DFT (r2SCAN) run on RuBi3Ag20F32 (I-42m) finished: compression modulus = 78 GPa
hybrid DFT (HSE06) run on Bi16GeSi11O49 (P1) finished: ΔEf = -1.9 eV atom⁻¹
hybrid DFT (HSE06) run on Al2Ag3Si3BO12 (Cc) finished: ΔEf = -2.3 eV atom⁻¹
r2SCAN+rVV10 run on Ta7CsTe4 (Cmmm) finished: surface energy of the most stable facet and termination = 0.29 J m-2
r2SCAN+U run on Ba2TiO4 (P21/c) finished: ΔEf = -3.3 eV atom⁻¹ [expt.: formation enthalpy -3.321 eV per atom]
r2SCAN+D4 run on Bi3SbS6 (Pmc21) finished: shear modulus of elasticity = 16 GPa, modulus of elasticity = 41 GPa
hybrid DFT (HSE06) run on WAs2Te2 (P3m1) finished: calculated band gap = 1.0 eV
DFT (r2SCAN) run on Pt5Rh (P-3m1) finished: compression modulus = 274 GPa
DFT (r2SCAN) run on MgCaPCl (P63mc), (0001)-oriented surface finished: γ_surf = 0.5 J m-2
r2SCAN+rVV10 run on TiSiSe (P4/nmm) finished: compression modulus = 94 GPa
r2SCANh run on Sn7AlGa16O39F (Pm) finished: ΔEf = -2.0 eV atom⁻¹
DFT (r2SCAN) run on Ta3Ga2N (P4132), (211) surface finished: γ_surf = 2.1 J m-2